Computed values

CdHg4Se5 in I-4m2, (100) surface, 8.9 Å film / r²SCAN+D3(BJ) / ionization potential (IP) 5.67 eV
GeSi3 in R3m, B substituting for Si (next to 3 Ge and 1 Si), under +4.5% of biaxial strain in the (0001) plane ({111} on the underlying cubic axes), 1 in 21 / DFT-PBE / length of lattice vector a 4.096 Å / lattice parameter c 18.58 Å / average nearest-neighbor distance at the 4-coordinate dopant site 2.183 Å / ΔV/V (per-atom volumes) -1.625 %
Co1 Fe1 in Cmme / DFT-PBE / volume per atom 11.4 Å3/atom [expt.: Co1 Fe1 (Pm-3m): volume 11.66 Å³/atom (diffraction)]
Mg4 Pd1 Zn1 in C2/m, (100) face, 15.1 Å film / DFT-PBE / nearest-neighbor distance averaged over all atoms 2.769 Å / z_max − z_min of the slab's atomic positions 13.18 Å / shortest interatomic distance d_min 2.739 Å
Mn1 Mo1 N2 in P63/mmc / DFT (LDA) / volume per atom 8.8 Å3/atom
zinc-blende ZnS in F-43m, (110) surface, 11.4 Å film / PET-OMat-S (machine-learned potential) / surface energy per unit area 0.42 J m-2
O6 Pb1 Sn1 Sr1 Ti1 in F-43m / PBE+U / conduction-band effective mass 0.43 m_0
6R-TaS2 / DFT-PBEsol (remark: doubtful: it includes the strain energy of another functional's geometry) / E_form -1.11 eV atom⁻¹ [expt.: TaS2 (P63/mmc): formation enthalpy -1.223 eV/atom (powder, Kubaschewski's thermochemical tables)]
Co1 Ti1 in Pm-3m, (110) face, 12.5 Å film / DFT-PBEsol / DOS near E_F (about ±0.2 eV) 0.951 states/eV per atom
Se2 Ta1 in P63/mmc, substitutional chlorine on the selenium site, 1 in 16 / PBE+D3(BJ) / substitution energy E_sub -0.89 eV
Al2Cu in P2/m, In substituting for Al (next to 8 Al and 4 Cu), 1 in 24 / DFT-PBE (remark: doubtful: it includes the strain energy of another functional's geometry) / substitution energy E_sub 1.15 eV
CdI2-type FeBr2, two-dimensional crystal, 1 layer / DFT (LDA) (remark: doubtful: it includes the strain energy of another functional's geometry) / E_form -0.66 eV atom⁻¹